Calculations on MgNa2SnTe4 [I-4] with DFT-HSE06 (remark: doubtful: it relaxed to a cell whose proportions differ from the given one's by over 8%) yield a formation energy of -0.75 eV per atom.
With rVV10, we obtain for B4CCl6O [R3m] (+1.5% shear deformation between [11-20] and [0001]) an energy relative to the unstrained cell of 0.065 meV/atom and a shear stress of 0.066 GPa.
Calculations on InMg2MoO6 [R3] ((0001) in-plane biaxial strain of +1%) with CAM-B3LYP yield a largest spin moment on one atom of 0.885 μB.
With DFT-PBEsol, we obtain for bismuth tungstate [C2/m] a volume of 13.8 Å³ per atom. Experimentally, Bi2WO6 (C2/m) has a volume of 14.40 Å³/atom (diffraction).
Calculations on SbScSe3 [Cc] with DFT-PBEsol yield a formation energy of -0.84 eV per atom.
Calculations on sulfur [Pnnm] ((001) in-plane biaxial strain of +1.5%) with rev-vdW-DF2 yield a volume of 25.9 Å³ per atom. As measured, unstrained S (Pnnm) has a volume of 26.05 Å³/atom (diffraction).
With DFT-r2SCAN, we obtain for zircon-type yttrium orthovanadate a volume of 13.3 Å³ per atom. Measurements on it find a volume of 13.28 Å³/atom (diffraction).
Calculations on TlSe-type InGaSe2 [I4/mcm] (+3.6% biaxial strain in the (001) plane) with optPBE-vdW (remark: doubtful: the gap is so narrow that the bands may be crossed or inverted) yield a computed band gap of 0.10 eV.
Calculations on NbO8Ti2V [P2/m] ((001) in-plane biaxial strain of +0.5%) with DFT-r2SCAN yield a magnetic moment of 0.17 μB per atom.
Calculations on AlCuS2 [R-3m] with DFT-PBEsol yield a hole mass (harmonic mean over directions) of 0.695 m_e. As measured, AlCuS2 (I-42d) has a hole mass of 1.1 m_e (single crystal, heavy holes, topmost valence band V1, from exciton translation mass 1.0-1.3, exciton reflectivity analysis).
Calculations on Ga3Al2P4As [R3m] with DFT-r2SCAN yield a hole mass (harmonic mean over directions) of 0.265 m_e.
With DFT-HSE06, we obtain for Ba2BiO9Pb2Sc [Cmmm] an onset of strong absorption (10 per μm) of 3.224 eV, a reflectance at 589 nm of 18.55 %, a refractive index at 589 nm of 2.513, an extinction coefficient at 589 nm of 0.001, a refractive index at 193 nm of 1.901 and an extinction coefficient at 193 nm of 1.228.
Calculations on AlB2-type titanium diboride (+1.12% shear deformation between [1-100] and [11-20]) with WC yield a computed band gap of 0.00 eV. Experimentally, unstrained TiB2 (P6/mmm) has a band gap of 0 eV (a metal, no gap).
Calculations on Fe6InSi [R-3m] (non-spin-polarized) with TASK yield a computed band gap of 0.00 eV.
Calculations on LaCoAuGa2 [P4/nmm] with optPBE-vdW yield a formation energy of -0.53 eV per atom.
With DFT-HSE06, we obtain for Ni7W [P-6m2] (remark: doubtful: the average over energy may be far from the value at the Fermi level itself, and can even change the other way) a density of states within about 0.2 eV of the Fermi level of 0.445 states/eV per atom.
With DFT-r2SCAN, we obtain for gallium(III) telluride [Fddd] a density of states within about 0.4 eV of the Fermi level of 0.499 states/eV per atom.
With EAM (force field), we obtain for TiMoPt4Ag2 [P-4m2] a lowest optical phonon at the zone centre (negative if imaginary) of 71.99 cm⁻¹.
With r²SCAN+D3(BJ), we obtain for C7H3F2As [P2_1/m] a shear modulus (Hill average) of 3.04 GPa, a Young's modulus (Hill average) of 8.05 GPa and a Poisson's ratio (Hill average) of 0.325.
With r²SCAN+D3(BJ)-ATM, we obtain for Al5PdY [P4/mmm] (+0.5% [100] uniaxial strain) a density of states within about 0.2 eV of the Fermi level of 0.284 states/eV per atom, an energy relative to the unstrained cell of 0.278 meV/atom and a uniaxial stress, positive in tension of 0.979 GPa.
Calculations on Zr2Ti2Au [Cmmm] with EAM (force field) (remark: doubtful: it relaxed to a cell whose proportions differ from the given one's by over 8%) yield a lowest optical phonon at the zone centre (negative if imaginary) of 53.55 cm⁻¹.
Calculations on La6Co2Mn [P-31m] with DFT-r2SCAN yield a density of 6.101 g/cm³, a mean distance to the nearest neighbour of 2.738 Å, a lattice constant a of 7.007 Å, a lattice constant c of 6.440 Å and a mean distance from the Mn site to its 6 nearest neighbours of 2.730 Å.
With DFT-r2SCAN, we obtain for F6MoSb [R-3] a density of 4.455 g/cm³, a mean distance to the nearest neighbour of 2.078 Å, a lattice constant a of 5.298 Å, a lattice constant c of 15.26 Å and a mean distance from the Sb site to its 6 nearest neighbours of 2.195 Å.
Calculations on AuCo6Cu [P2/m] with DFT-PBEsol yield a formation energy of 0.18 eV per atom.